Computed values

Formula  Space group  System  Method  Remark  top zone-centre optical mode [cm-1]  experiment
Cu₂NiSiO₄  P2/m, #10  -  DFT-PBEsol  without LO-TO splitting  770  -
CsOsF6  R-3  -  vdW-DF-cx  without LO-TO splitting  652  -
Pb₄HgZnTe₆  P3m1, #156  -  B3LYP  without LO-TO splitting  141  -
Ga₃AlAs₂Sb₂  R3m, #160  +2% uniaxial deformation along [1-100], cell otherwise fixed  DFT-r2SCAN  without LO-TO splitting  355  -
Sb₂SnSe₅  P1, #1  -  PET-OMAD-S+D3(BJ) (machine-learned potential)  without LO-TO splitting  245  -
chalcopyrite AgGaS2  I-42d  +1.5% uniaxial strain along [001]  N12  without LO-TO splitting  353  unstrained AgGaS2 (I-42d): highest zone-centre phonon = 368 cm⁻¹ (a transverse E mode)
Rb₂HgGeSe₄  I-42m, #121  (100)-plane biaxial strain: -1%  DFT-PBEsol  without LO-TO splitting  265  -
Pd₉CdIn₂  P-3m1, #164  -  DFT-PBEsol  without LO-TO splitting  206  -
Ba₂MgSe₂Cl₂  I4/mmm, #139  -  BLYP  without LO-TO splitting  246  -
Na₂CuTaS₄  I-42m, #121  -  DFT-PBEsol  without LO-TO splitting  421  -
La₂PdCuGe₂  P-6m2, #187  +1.6% uniaxial deformation along [1-100]  DFT-r2SCAN  without LO-TO splitting  222  -
CdHg₂Zn₂Te₅  R3m, #160  -  DFT-PBEsol  without LO-TO splitting  182  -
BaY₂S₂Se₂  Cccm, #66  -  MACE-MPA-0 (machine-learned potential)  without LO-TO splitting  316  -
LiAl₂NbO₆  R3, #146  -  DFT-PBEsol  without LO-TO splitting  732  -
Au₂HgSiS₃Te  Cm, #8  -  DFT-r2SCAN  without LO-TO splitting  508  -
InSbSeTe₂  C2/m, #12  +2% uniaxial deformation along [010]  MACE-MPA-0+D3(BJ) (machine-learned potential)  without LO-TO splitting  167  -
Ga2AlTe3  C2/m  +2.4% uniaxial strain along [010]  r2SCAN+D3(BJ)  without LO-TO splitting  374  -
Rb₄Li₂BiSb  Amm2, #38  -3% uniaxial deformation along [001]  DFT-PBEsol  without LO-TO splitting  435  -
CoAsO₄  C2/m, #12  at a pressure of 6 GPa  MACE-MPA-0+D3(BJ) (machine-learned potential)  without LO-TO splitting  635  -
Nb₅Sn  Cmmm, #65  -  PET-OMAD-S (machine-learned potential)  without LO-TO splitting  235  -
Al₆Si₅  R-3c, #167  (0001)-plane biaxial strain: -1.6%  DFT-HSE06  without LO-TO splitting  455  -
TiTaCo₂Si₂  Amm2, #38  -3.6% biaxial (010) strain at constant perpendicular cell length  DFT-r2SCAN  without LO-TO splitting  489  -
pseudobrookite-type Sc₂TiO₅  -  -  rigid-ion Morse (force field)  without LO-TO splitting  871  -
InGaS₂Se  Cmc2₁, #36  -2.25% uniaxial deformation along [010]  rVV10  without LO-TO splitting  353  -